Calculated properties

Compound	Symmetry	Case	lab value	Method	Mean atomic volume [Å³/atom]
MgHgTe2	P-4m2	+0.5% biaxial strain in the (001) plane	-	HSE06	35
MgCuZn$_{2}$Se$_{4}$ (magnesium copper zinc selenide)	I$\bar{4}$2m	-	-	PET-OMAD-S (machine-learned potential)	23
iron(II) oxide (FeO)	Cmcm	-	FeO (R-3m): volume 10.07 Å³/atom (8 K, diffraction)	r2SCAN	11
NiTa	P4/nmm	-	-	SevenNet-l3i5 (machine-learned potential)	14
ZnGePAs	R3m	at 4 GPa	-	OFR2	20
GeNiO$_{6}$Y$_{2}$	R$\bar{3}$	-	-	r²SCAN+rVV10	11
Na$_{2}$ThAs$_{2}$ (sodium thorium arsenide)	P$\bar{3}$m1	-	-	vdW-DF-cx	26
Ta5NbCN2	P3m1	-	-	PET-OMat-S (machine-learned potential)	14